crystal & space group & case & theory & remark & result & experimental value \\
\hline
MoTi$_2$ZrN$_4$ & #160 & under 1.5 GPa & PBE & - & volumetric strain -0.534 % & - \\
scandium tantalate & #36 & - & PBEsol & doubtful & electron effective mass m* 1.96 m0 & - \\
hafnium nitride & #194 & (0001) biaxial strain, ε = +1% & PBE & - & atomic volume 12 Å³/atom & unstrained HfN (Fm-3m): volume = 11.53 Å³/atom (diffraction) \\
CuPt-ordered InP$_{0.5}$As$_{0.5}$ & - & - & PET-OMat-S+D3(BJ) (machine-learned potential) & - & heat of formation -0.2 eV per atom & - \\
ordered Cs$_{0.5}$Rb$_{0.5}$Au & #225 & - & rev-vdW-DF2 & - & bulk modulus B$_0$ 15 GPa & - \\
In3GaSe4 & P3m1 & +1% uniaxial strain along [11-20] & PBE+D3(BJ) & - & mean ε$_{trans}$ -0.251 % & - \\
rutile SnO2 & P42/mnm & - & PBE & - & atomic volume 13 Å³/atom & volume = 11.92 Å³/atom (diffraction) \\
gallium nitride & - & under uniaxial strain of +1% in the [11-20] direction & GFN1-xTB (tight binding) & - & atomic volume 13 Å³/atom & unstrained GaN (P63mc): volume = 11.52 Å³/atom (diffraction) \\
BeZn3S4 & P3m1 & - & GW (G₀W₀@PBEsol) & - & computed E$_g$^dir 3.812 eV & - \\
AlIn$_2$Te$_2$S$_2$ & #156 & under 1.5 GPa & PBE+D3(BJ) & - & volumetric strain -2.869 % & - \\
AlGa$_2$P$_3$ & #156 & - & PBE & - & crystallographic density D$_x$ 3.440 g/cc; average nearest-neighbor distance 2.381 angstrom; cell length a 3.883 angstrom; length of lattice vector c 19.17 angstrom; average distance from the P site to its 4 nearest neighbors 2.384 angstrom & - \\
ReWS$_4$ & #187 & - & PBEsol & - & density of states within about 0.2 eV of the Fermi energy 0.541 states/eV per atom; spin polarization near the Fermi level 15.61 %; largest on-site spin moment 0.366 μB & - \\
Cd2ZnS3 & P3m1 & - & Stillinger-Weber (force field) & - & modulus of rigidity (Hill average) 40.12 GPa; Young's modulus (Voigt–Reuss–Hill average) 101.8 GPa; C11 133.5 GPa; C12 45.36 GPa; C13 42.76 GPa; C33 133.5 GPa & - \\
PbSrZrSnO6 & P4/mmm & - & MACE-MPA-0 (machine-learned potential) & - & atomic volume 14 Å³/atom & - \\
SnZrS$_3$Se & #156 & under uniaxial strain of -1.5% in the [1-100] direction & vdW-DF & doubtful & electron effective mass m* 0.45 m0 & - \\
ZnSnO3 & R3m & +2.4% biaxial strain in the (0001) plane, other dimensions held & rev-vdW-DF2 & - & average nearest-neighbor distance 2.086 angstrom; shortest center-to-vertex distance in the O coordination polyhedron 2.071 angstrom; first-shell O bond distance (max.) 2.307 angstrom & - \\
triiron aluminide & #225 & - & MACE-MPA-0 (machine-learned potential) & - & atomic volume 12 Å³/atom & - \\
HfZr & Pm-3m & at 3 GPa & PET-OMat-S (machine-learned potential) & - & enthalpy relative to the P-6m2 phase 134.9 meV atom⁻¹ & - \\
half-Heusler BiNiSc & - & - & WC & - & bulk modulus B$_0$ 102 GPa & - \\
ScBi$_{2}$AlO$_{6}$ & R3 & - & SevenNet-0 (machine-learned potential) & - & atomic volume 13 Å³/atom & - \\
ordered Hf$_{0.25}$Zr$_{0.25}$Ti$_{0.5}$O$_2$ & #3 & under uniaxial strain of +0.5% in the [010] direction & r2SCAN & - & hole effective mass (harmonic mean over directions) 1.652 m0 & - \\
TaMoW$_2$S$_8$ & #187 & - & GFN1-xTB (tight binding) & - & min. optical phonon freq. at Γ (imag. as negative) 13.10 cm^-1 & - \\
ordered CrSe$_{0.5}$Te$_{0.5}$ & #99 & - & rev-vdW-DF2 & - & crystallographic density D$_x$ 6.384 g/cc; average nearest-neighbor distance 2.473 angstrom; cell length a 3.552 angstrom; length of lattice vector c 6.402 angstrom; average distance from the Cr site to its 8 nearest neighbors 2.514 angstrom & - \\
orthorhombic cobalt monophosphide & - & - & AM05 & - & computed band gap E$_g$ 0.0 eV & - \\
MoSSe & #186 & (0001) biaxial strain, ε = +1.5% & LDA & - & computed band gap E$_g$ 0.6 eV & MoSSe (P3m1): optical gap = 1.68 eV (film, 1 layer, photoluminescence) \\
GeSi5N8 & I-4 & - & HSE06@PBE & - & computed band gap E$_g$ 5.1 eV & - \\
Nb$_2$VHfN$_4$ & #10 & (100) biaxial strain, ε = +0.8% & PBE & - & computed band gap E$_g$ 0.0 eV & - \\
GeGa$_4$Te$_7$ & #164 & -3% strain along [1-100], no Poisson relaxation & LDA & doubtful & density of states within about 0.4 eV of the Fermi energy 0.461 states/eV per atom & - \\
Ru$_3$Pt & #166 & - & MACE-MPA-0 (machine-learned potential) & - & atomic volume 14 Å³/atom & - \\
Al$_3$GaIn$_2$Sb$_3$As$_3$ & #8 & - & PBEsol & - & atomic volume 28 Å³/atom & - \\
Cu$_5$Ni$_3$ & #10 & (010) biaxial strain, ε = -1.5% & EAM (force field) & - & atomic volume 11 Å³/atom & - \\
cubic perovskite lead hafnate & - & - & MACE-MPA-0 (machine-learned potential) & - & heat of formation -2.7 eV per atom & - \\